Compound & Space group & System & Theory & Remark & Result & measured \\
\hline
ordered In$_{0.5}$Al$_{0.5}$N & #156 & - & LDA (VWN) & - & electron effective mass m* 0.14 m0 & - \\
Pb$_{3}$SeTe$_{2}$ & #164 & - & PET-OMAD-S (machine-learned potential) & - & volume 31.7 Å^3/atom & - \\
Zr$_{5}$C$_{2}$N$_{3}$ & #139 & - & MACE-MPA-0 (machine-learned potential) & - & ΔE$_{f}$ -1.43 eV per atom & - \\
TiReS3Se & P3m1 & -1% biaxial strain in the (0001) plane & PBE+D3(BJ) & - & a-axis lattice constant 3.254 angstrom; c lattice constant 23.45 angstrom; theoretical density 6.320 g/cm³; average nearest-neighbor distance ⟨d$_{NN}$⟩ 2.419 angstrom; distance from titanium to the closest atom in its first coordination shell 2.392 angstrom; largest Ti–ligand distance in the first coordination shell 2.531 angstrom & - \\
ordered InTe$_{0.25}$Se$_{0.5}$S$_{0.25}$ & #160 & - & DFT (LDA) & doubtful: it includes the strain energy of another functional's geometry & ΔE$_{f}$ -0.45 eV per atom & - \\
BaFe$_{2}$HfO$_{6}$ & #123 & - & DFT-PBEsol & - & ΔE$_{f}$ -2.03 eV per atom & - \\
CoCl$_{2}$ & #12 & - & DFT-r2SCAN & not the ground state; doubtful: it includes the strain energy of another functional's geometry & ΔE$_{f}$ -1.01 eV per atom & CoCl2 (R-3m): formation enthalpy = -76.9 kcal/mol, or -1.11 eV/atom (298 K) \\
ordered W$_{0.5}$Mo$_{0.5}$SeTe & #187 & - & GLLB-SC & - & hole effective mass m$_{h}$* harmonically averaged over directions 0.618 m0 & - \\
Na$_{2}$SrCdSb$_{2}$ & #26 & - & DFT-r2SCAN & - & electron effective mass m* 0.10 m0 & - \\
TaSnTe$_{4}$ & - & ultrathin sheet & PET-MAD-S 1.6 (machine-learned potential) & - & ΔE$_{f}$ -0.27 eV per atom & - \\
AgBiNCl & #160 & - & DFT (LDA) & - & volume 18.6 Å^3/atom & - \\
KTaO$_{3}$ & #148 & - & DFT-r2SCAN & - & hole effective mass m$_{h}$* harmonically averaged over directions 2.318 m0 & - \\
MoNbS$_{4}$ & #187 & (0001) biaxial strain, ε = -1.2% & PBE+D3(BJ) & - & theoretical band gap E$_{g}$ 0.00 eV & - \\
FeBr$_{2}$ & - & ultrathin sheet, +1% in-plane biaxial strain & MACE-MPA-0 (machine-learned potential) & - & ΔE vs. the undeformed cell 1.082 meV/atom; mean in-plane 2D stress (positive = tensile) 0.410 N/m & - \\
Pb2FeNbO6 & P4/mmm & +1.6% uniaxial strain along [001] & revTPSS & - & total magnetic moment per atom 0.40 μB/atom & - \\
periclase (MgO) & - & (001) biaxial strain, ε = +2.4% & DFT (LDA) & - & hole effective mass m$_{h}$* harmonically averaged over directions 0.821 m0; ΔE vs. the undeformed cell 10.86 meV/atom; average in-plane stress (tensile positive) 7.417 GPa & - \\
CuSn & #166 & - & DFT-r2SCAN & - & electronic DOS in a window of about ±0.2 eV centered on the Fermi energy 0.346 states/eV per atom; avg. Fermi velocity v$_{F}$ 12.56 10⁵ m/s & - \\
ordered In$_{0.25}$Ga$_{0.25}$Al$_{0.5}$N & #187 & at a pressure of 2 GPa & DFT-PBEsol & - & hole effective mass m$_{h}$* harmonically averaged over directions 0.589 m0 & - \\
AlB$_{6}$N$_{7}$ & #42 & - & GFN1-xTB (tight binding) & without LO-TO splitting & highest-frequency Γ mode without LO–TO splitting 1352 cm⁻¹ & - \\
Pb$_{2}$TiSnO$_{6}$ & #123 & - & DFT-PBEsol & - & ΔE$_{f}$ -1.88 eV per atom & - \\
BaCdSnH$_{2}$ & #156 & - & DFT-PBE & - & electronic DOS in a window of about ±0.2 eV centered on the Fermi energy 0.035 states/eV per atom & - \\
LaB$_{6}$ & #221 & uniaxial strain ε = -0.75% along [001] & SCAN & - & theoretical band gap E$_{g}$ 0.00 eV & - \\
ordered PtNiGe$_{0.5}$Si$_{1.5}$ & #6 & (001) biaxial strain, ε = -1.6% & DFT-PBEsol & - & a-axis lattice constant 5.236 angstrom; cell parameter along the b axis 3.449 angstrom; c lattice constant 5.999 angstrom; theoretical density 10.18 g/cm³; average nearest-neighbor distance ⟨d$_{NN}$⟩ 2.338 angstrom; distance from nickel to the closest atom in its first coordination shell 2.279 angstrom & - \\
zinc-blende Si$_{0.5}$Ge$_{0.5}$ & - & +2.4% biaxial (110) strain at constant perpendicular cell length & DFT-HSE06 & - & theoretical direct band gap 1.494 eV & - \\
PtNi$_{2}$ & #10 & (001) biaxial strain, ε = +0.5% & EAM (force field) & - & ΔE vs. the undeformed cell 0.603 meV/atom; average in-plane stress (tensile positive) 1.592 GPa & - \\
YAgO2 & P63/mmc & - & DFT-r2SCAN & - & theoretical direct band gap 3.223 eV & - \\
CoRhAl2 & P4/mmm & - & DFT-PBEsol & - & ΔE$_{f}$ -0.85 eV per atom & - \\
CuCr$_{4}$AlS$_{8}$ & #216 & - & SevenNet-l3i5 (machine-learned potential) & - & ΔE$_{f}$ -0.79 eV per atom & - \\
MoSn4S10 & P-3m1 & - & DFT (LDA) & doubtful: the average over energy may be far from the value at the Fermi level itself, and can even change the other way & electronic DOS in a window of about ±0.4 eV centered on the Fermi energy 0.228 states/eV per atom & - \\
ZrSSe & #164 & - & rev-vdW-DF2 & - & volume 23.8 Å^3/atom & - \\
Cu2ZnSnS4 & Pmn21 & - & PET-OMat-S (machine-learned potential) & - & ΔE$_{f}$ -0.46 eV per atom & Cu2ZnSnS4 (I-4): formation enthalpy = -468 kJ/mol (at 298 K, by reaction calorimetry from simple sulphides) \\
WVN$_{2}$ & #123 & - & DFT-PBE & doubtful; without LO-TO splitting & highest-frequency Γ mode without LO–TO splitting 472 cm⁻¹ & - \\